Calculated properties

Sr3SeTe2 [Immm, orthorhombic] by optB88-vdW -> computed Eg (direct) 2.683 eV
ordered Ga0.4Al0.6As [C2, monoclinic] by rSCAN -> computed Eg (direct) 1.898 eV
CuBiS2 [Pnma], -1.6% uniaxial strain along [001] by HSE06 hybrid DFT -> computed Eg (direct) 1.442 eV [measured: unstrained CuBiS2 (Pnma): band gap = 1.65 eV (approximate value)]
HfNb2O7 [Pa-3, cubic], at 6 GPa by r2SCAN meta-GGA -> computed Eg (direct) 4.746 eV
CoIr3Sb4Te4 [R3], +2.4% biaxial strain in the (0001) plane by DFT-LDA -> computed Eg (direct) 0.843 eV
ordered Sc0.5Ga0.5N [Pmc2_1, orthorhombic] by RS-DDH -> computed Eg (direct) 3.758 eV
Ba2SrZr3O9 [P3m1, trigonal] by HSE06 hybrid DFT -> computed Eg (direct) 5.050 eV
YAsO3 [R3m, rhombohedral] by TASK -> computed Eg (direct) 6.055 eV
Cu2ScAlSe4 [I-42m, tetragonal], (001) plane strained biaxially by +1.5%, remaining dimensions unchanged by HSE06 hybrid DFT -> computed Eg (direct) 2.384 eV, energy difference ΔE with respect to the unstrained lattice 4.554 meV atom⁻¹, avg. in-plane stress (+ = tension) 2.030 GPa
hexagonal lithium peroxide [P6_3/mmc, hexagonal] by PBE0 -> computed Eg (direct) 5.125 eV [measured: optical gap = 3.0 eV (powder, 295 K, UV/Vis diffuse reflectance)]
AlB4N5 [I-4m2, tetragonal], (001) plane strained biaxially by -0.75% by TPSS -> computed Eg (direct) 3.781 eV
lanthanum sesquisulfide (La2S3) [P-3m1, trigonal] by r2SCAN meta-GGA -> computed Eg (direct) 2.695 eV [measured: La2S3 (γ, Th3P4-defect structure, I-43d): optical gap = 2.9 eV]
In5NP3As [Imm2] by HISS+SOC -> computed Eg (direct) 0.883 eV, direction-averaged hole mass mh (harmonic mean) 0.171 m₀
Ga4AlSb2As3 [R3m, rhombohedral] by HSE06 hybrid DFT -> computed Eg (direct) 0.213 eV
RuPSe [P2_1/c, monoclinic], at 9 GPa by HSE06 hybrid DFT -> computed Eg (direct) 1.667 eV
lutetium tantalate (LuTaO4) [Cmc2_1, orthorhombic] by HSE06 hybrid DFT -> computed Eg (direct) 5.409 eV
Li2YInSeS3 [Pm, monoclinic] by GW (G0W0@r2SCAN) -> computed Eg (direct) 2.382 eV
gray selenium, (10-10) plane strained biaxially by -0.75% by rVV10 -> computed Eg (direct) 0.693 eV [measured: unstrained Se (P3221): smallest direct gap = 1.95 eV (at an unstated temperature)]
RbAgNa2SeS [Imm2, orthorhombic], using the RbKNa2SeS cell parameters by DD-r2SCANH -> computed Eg (direct) 2.114 eV
Tl3Cd2Cl7 [I4/mmm, tetragonal] by HISS+SOC -> computed Eg (direct) 4.524 eV
CsRbLi2I4 [Imm2, orthorhombic], (100) plane strained biaxially by -1% by HSE06 hybrid DFT -> computed Eg (direct) 4.564 eV
In2Ga5Sb7 [I-4m2, tetragonal] by HSE06 hybrid DFT -> computed Eg (direct) 0.494 eV
GeSi5 [Imm2, orthorhombic] by TASK -> computed Eg (direct) 1.602 eV
Li3YAs2 [P-3m1], on the lattice of Li3YP2 by HSE06 hybrid DFT -> computed Eg (direct) 1.686 eV
KHg2InSe4 [I222, orthorhombic] by RS-DDH -> computed Eg (direct) 2.598 eV
ordered In0.375Ga0.625Sb [R3m, rhombohedral] by PBE0-1/3+SOC -> computed Eg (direct) 0.942 eV
Mg2Sn2P3As [C2, monoclinic], (001) plane strained biaxially by +2.25% by DFT-LDA -> computed Eg (direct) 0.867 eV
RbScO2 [P6_3/mmc, hexagonal], at 6 GPa by HSE06 hybrid DFT -> computed Eg (direct) 5.622 eV
Na2WO2F4 [C2/m, monoclinic] by DFT (PBEsol) -> computed Eg (direct) 2.569 eV
In2P2S2Te5Se [P1] by r2SCAN+D3(BJ) -> computed Eg (direct) 0.975 eV
α-SnS [Pnma], +2.4% biaxial strain in the (010) plane, other dimensions held by HSE06 hybrid DFT -> computed Eg (direct) 1.952 eV [measured: unstrained SnS (orthorhombic, Pnma): smallest direct gap = 1.3 eV (bulk)]
Cs2CdS2 [Ibam, orthorhombic] by HSE06 hybrid DFT -> computed Eg (direct) 3.341 eV